Simulation summary

* ordered Fr3SeI0.5Br0.5 (space group P-6m2): DFT (PBEsol) volume 56.2 Å3/atom
* tetragonal SrSnO3 (space group I4/mcm): DFT-LDA volume 12.9 Å3/atom; vs measured: SrSnO3 (Pnma): volume = 13.13 Å³/atom (diffraction)
* SrPt2Hg3 (space group P6/mmm), +1.12% [0001]/[11-20] shear strain: DFT (PBEsol) frequency of the lowest Γ-point optical mode (negative values denote imaginary frequencies) 20.26 cm-1
* Ba3CaFeRuO9 (space group P3m1): AM05 (remark: doubtful: it includes the strain energy of another functional's geometry) energy relative to the composition-weighted average of Ba3CaRu2O9 and Ba3CaFe2O9 in their P-3m1 forms 7.502 meV atom⁻¹